Simulation summary

monoclinic Ga₃InAsSb₂P in Pm by PET-OMAD-S (machine-learned potential) → θD^el 260.4 K
tetragonal silicon(IV) selenide in I-42d by PBEsol → V/N 25.4 Å3/atom [measured: SiSe2 (Ibam): volume = 28.28 Å³/atom (diffraction)]
cubic Zr₃GeO₈ in P-43m by PBEsol → formation energy from the elements -3.09 eV per atom
orthorhombic CsCoS₂ in Immm, uniaxial strain ∥ [001]: -1.2% by r2SCAN → DOS within ~0.2 eV of EF 0.412 states/eV per atom, spin polarization near the Fermi level 56.20 %, max. atomic spin moment ms 2.522 μ_B, elastic strain energy 0.260 meV per atom, uniaxial stress (+ tensile, − compressive) -0.235 GPa
tetragonal SrAg₂GaGe in I4mm by HSE06 (remark: without LO-TO splitting) → highest-frequency Γ mode without LO–TO splitting 204 cm^-1
tetragonal Mg₂CdZnO₄ in P-4m2, ε_biax = +3% in the (001) plane, all other strains zero by r2SCAN → elastic strain energy 17.33 meV per atom, half-trace of the in-plane stress tensor (compression negative) 7.032 GPa
tetragonal ScRuGa₅ in P4/mmm by WC → V/N 16.7 Å3/atom
rhombohedral LiScAlBiO₆ in R3, +3% [1-100] uniaxial strain, lateral dimensions fixed by r2SCAN → static k value 15.6
tetragonal tantalum tetratelluride in P4/mcc, under +1.12% shear between [110] and [001] by r2SCAN → avg. NN distance rNN 2.888 Å, distance from tantalum to the closest atom in its first coordination shell 2.888 Å, distance from Ta to its farthest first-shell neighbor 2.894 Å
tetragonal AgGaSn₂ in P4/mmm by WC → V/N 22.2 Å3/atom
trigonal Cu₃AuInSn in P3m1 by SevenNet-l3i5 (machine-learned potential) → V/N 16.6 Å3/atom
L10 CoPt in P4/mmm, uniaxial strain ∥ [110]: +1.2% by HSE06 → net magnetic moment μ 1.28 μB per atom [measured: unstrained CoPt (P4/mmm): net moment = 1.2 μB/atom]
monoclinic InAl₆Sb₃As₄ in C2/m, pressure: 4 GPa by PBEsol → computed bandgap energy 0.00 eV
monoclinic Be₂Si₂PSb₃ in C2 by HSE06 → computed Eg^dir 1.269 eV, mh* (harmonic average over directions) 0.222 m0
tetragonal Na₂TlPS₄ in I-42m by DD-r2SCANH → computed bandgap energy 4.38 eV
CrWPt2 in C2/m by HSE06 → net magnetic moment μ 0.73 μB per atom
SrAl2C2 in P-3m1 by PBEsol → bulk elastic modulus 121 GPa
hexagonal aluminium antimonide in P6₃/mmc by rMS-RPBEl → V/N 23.5 Å3/atom [measured: AlSb (F-43m): volume = 28.86 Å³/atom (diffraction)]
tetragonal AgHg₂AlTe₄ in I-42m, pressure: 3 GPa by evGW0@r2SCAN → computed bandgap energy 1.15 eV
trigonal CaGeSeO₆ in P312 by HSE06 → formation energy from the elements -1.62 eV per atom
triclinic Na₂Al₂Se₃S in P1 by PBEsol → one-third of the trace of the high-frequency dielectric tensor 4.939, long-wavelength index of refraction (isotropic average) 2.222
orthorhombic Rb₂Li₂TeSe in Imma by WC (remark: doubtful: it includes the strain energy of another functional's geometry) → formation energy from the elements -1.12 eV per atom
monoclinic In₂Pb in C2/m by HSE06 (remark: doubtful: it includes the strain energy of another functional's geometry) → formation energy from the elements 0.01 eV per atom
cinnabar-type HgSe in P3221, -1.5% biaxial strain in the (11-20) plane by HSE06+D3(BJ) (remark: without LO-TO splitting) → highest-frequency Γ mode without LO–TO splitting 227 cm^-1 [measured: unstrained HgSe (F-43m): highest zone-centre phonon = 132 cm⁻¹ (far-infrared reflectivity)]